r2SCAN0 predicts that tetragonal Ga3CuSb2Se2 [No. 115] has an average volume per atom of 25.0 Å^3/atom.
GGA-PBEsol predicts that rhombohedral PbZnF6 [No. 148] has an average volume per atom of 11.5 Å^3/atom.
PET-MAD-S 1.6 (machine-learned potential) predicts that monoclinic W3SiGe5 [No. 5] has an average volume per atom of 14.6 Å^3/atom.
HSE06 hybrid DFT gives trigonal IrRuMoO6 [No. 156] (-0.5% biaxial strain in the (0001) plane) an average volume per atom of 9.4 Å^3/atom.
CHGNet 0.3.0+D3(BJ) (machine-learned potential) predicts that trigonal ZnTe [No. 156] has an average volume per atom of 28.3 Å^3/atom. Experimentally, ZnTe (F-43m) has a volume of 28.22 Å³/atom (diffraction).
GGA-PBEsol gives Ca2SnO4 [Pbam] (at 3 GPa) an average volume per atom of 12.6 Å^3/atom. When Ca2SnO4 (Pbam) at ambient pressure is measured, the volume is 13.02 Å³/atom (diffraction).
r2SCAN+rVV10 gives triclinic SnSi2P3 [No. 1] an average volume per atom of 22.5 Å^3/atom.
GGA-PBEsol predicts that rhombohedral Hf2CTe [No. 166] has an average volume per atom of 17.3 Å^3/atom.
r2SCAN meta-GGA predicts that Sr2MgMoO6 [Fm-3m] has an average volume per atom of 12.3 Å^3/atom. When Sr2MgMoO6 (P-1) is measured, the volume is 12.27 Å³/atom (diffraction).
BEEF-vdW gives Ga2AlAsSb2 [P3m1] (+0.75% uniaxial strain along [0001]) an average volume per atom of 28.6 Å^3/atom.
r2SCAN+D3(BJ) predicts that cubic SnLi3 [No. 225] (at 3 GPa) has an average volume per atom of 15.6 Å^3/atom.
GGA-PBEsol gives cubic Cd3MgS4 [No. 215] an average volume per atom of 24.1 Å^3/atom.
HSE06 hybrid DFT predicts that A15-type V3Ge (+1.2% uniaxial strain along [110]) has an average volume per atom of 13.2 Å^3/atom. As measured, unstrained V3Ge (Pm-3n) has a volume of 13.65 Å³/atom (diffraction).
BEEF-vdW gives monoclinic PtSnS3Se [No. 6] an average volume per atom of 24.3 Å^3/atom.
GGA-PBEsol predicts that orthorhombic SnAg2Se2Te [No. 36] has an average volume per atom of 28.7 Å^3/atom.
PET-OMat-S (machine-learned potential) predicts that tetragonal Al3RhRu4Ti2 [No. 99] has an average volume per atom of 14.0 Å^3/atom.